## AlCuKF₆ [P4mm]
constrained RPA (on PBEsol's bands without spin) results
cRPA Hubbard U for the frontier d bands: 8.5 eV
JH (cRPA, frontier d bands): 0.60 eV
cRPA U/W ratio of the frontier d bands: 2.88
ratio of the intersite electron-transfer energy cost to the hopping-induced orbital broadening: 4.36

## FeMgLi₄N₄ [Pmmn]
r2SCAN results
largest atomic magnetic moment: 1.36 μB
μ0M: 0.00 T
energetic preference for ferromagnetism over the lowest-lying alternative ordering: -6 meV per magnetic atom

## Sn₂InRbSe₆ [P1]
r2SCAN+rVV10 results
V/N: 31 Å3/atom

## wurtzite AlP [P6₃mc]
r2SCAN+rVV10 results
ρ: 2.35 g/cm³
ΔE vs. competing phases: 5 meV/atom
E_coh: 4.37 eV per atom
measured: AlP (F-43m): cohesive energy = 4.26 eV per atom; AlP (sphalerite, F-43m): density = 2.36 g/cm³ (X-ray density)

## Al₄Pt₂Ni₃Rb [R-3m]
r2SCAN results
bulk modulus B0: 72 GPa

## delafossite ScAgO₂ [R-3m]
G₀W₀@r2SCAN results
smallest direct quasiparticle gap from G0W0 on top of r2SCAN: 4.34 eV
Eg,dir − Eg (G0W0 on r2SCAN): 0.64 eV

## Tl₃Sm₄Si₂ [Cmmm]
the Hubbard-I limit (on PBEsol, with multiplets scaled to measurement) results
energy of the unoccupied 4f level above the Fermi level: 0.80 eV
Ln valence from DFT+Hubbard-I: 3

## NiAgF₄ [P-1]
PBE results
heat of formation: -1.4 eV per atom

## SrBaK₂As₂ [Pmc2₁]
DD-RSH-CAM with spin-orbit coupling results
calculated Eg: 2.1 eV

## Al₂Au₂Eu [I4/mmm]
PBE results
heat of formation: -0.7 eV per atom

## AgRbSe [P4/nmm]
r2SCAN+rVV10 results
ρ: 5.49 g/cm³
E_coh: 3.01 eV per atom

## Ni4GaSi [P21/m]
r2SCAN results
ρ: 8.36 g/cm³
ΔE vs. competing phases: -9 meV/atom
E_coh: 4.79 eV per atom
D(EF): 0.33 per eV per atom